DFT results

kesterite Cu2ZnSnSe4 (I-4) / PET-MAD-S 1.6 (machine-learned potential) / volume per atom: 23.2 Å^3/atom; vs expt.: Cu2ZnSnSe4 (I-42m): volume = 22.93 Å³/atom (diffraction)
Ba1 Lu1 Na3 Se4 (P-43m), +1.5% uniaxial strain parallel to [001] / PBEsol / volume per atom: 32.7 Å^3/atom
tetragonal SiS2 (I-42d), +1.5% biaxial strain in the (001) plane / r2SCAN / volume per atom: 22.6 Å^3/atom; vs expt.: unstrained SiS2 (I-42d): volume = 21.34 Å³/atom (diffraction)
Au1 Sn3 Zr5 (P63/mcm) / PBEsol / volume per atom: 21.2 Å^3/atom
Cu1 F3 Zn1 (Cmcm), pressure: 16 GPa / MACE-MPA-0 (machine-learned potential) / volume per atom: 10.2 Å^3/atom
Ta1 W7 (C2/m) / PBEsol / volume per atom: 15.9 Å^3/atom
Cs1 La1 Mo1 O5 (P4/nmm), pressure: 9 GPa / PBEsol / volume per atom: 15.6 Å^3/atom
monoclinic tungsten trioxide (P21/c), +2% uniaxial strain parallel to [100] / PBE / volume per atom: 14.4 Å^3/atom; vs expt.: unstrained WO3 (P21/c): volume = 13.24 Å³/atom (diffraction)